Calculated properties

Experiment gives CsIO3 (R3m) a band gap of 4.2 eV (powder). Within an optimally tuned hybrid with spin-orbit coupling, CsIO3 (R3m) (geometry optimized with r2SCAN) is found to have a computed band gap of 5.15 eV.

In experiments on Ba4Ag3Ge20 (Pm-3n), a = 10.847 Å (clathrate type I, 298 K). Ba4Ag3Ge20 (Pm-3n) was studied in optB88-vdW, where its unit-cell parameter a equals 10.972 angstrom.

When ZnLiN (F-43m) is measured, the band gap is 1.98 eV (photoacoustic spectroscopy). Nowotny–Juza ZnLiN was studied in HSE06+D3, where its computed minimum vertical gap between the valence and conduction bands equals 2.15 eV.

Fe2Se3O9 (P63/m) was studied in RPBE, where its spin magnetic moment of Fe equals 3.69 μ_B.

VNdO4 (I41/amd) was studied in RPBE, where its maximum phonon frequency at Γ with the non-analytical term correction equals 897 cm^-1.

When Ta (Im-3m) is measured, the shear modulus is 69.3 GPa (ultrasonic interferometry at room temperature), the Young's modulus is 186 GPa (bulk), the Poisson's ratio is 0.342 (fiber), the C11 is 267 GPa (bcc) and the C12 is 157 GPa (cubic, single crystal, 298 K, adiabatic). Within B3LYP, body-centered cubic Ta is found to have a G_iso of 67.5 GPa, an isotropic modulus of elasticity E of 182 GPa, a ν (polycrystalline) of 0.348, a C11 of 274 GPa, a C12 of 162 GPa and a C13 of 162 GPa.

In experiments on CoTi (Pm-3m), a = 2.995 Å (CsCl type). B2 CoTi (Pm-3m) was studied in AM05, where its unit-cell parameter a equals 2.931 angstrom.

Experimentally, ZnF2 (P42/mnm) has a band gap of 7.0 eV. rutile ZnF2 was studied in vdW-DF2, where its computed band gap equals 3.35 eV.